Calculated properties

Compound  Symmetry  Functional  Estimated ΔE_Stokes(Ce³⁺) [eV]  Estimated bandwidth of each component of the Ce³⁺ emission doublet at 300 K [meV]
Y2Si2O7  P21/m  an estimate of Ce³⁺'s light (PBEsol ΔSCF and a learned potential's force constants)  0.38  249
Ba2LuSi2O6F3  P4/mmm  an estimate of Ce³⁺'s light (r2SCAN+U ΔSCF and a learned potential's force constants)  0.10  133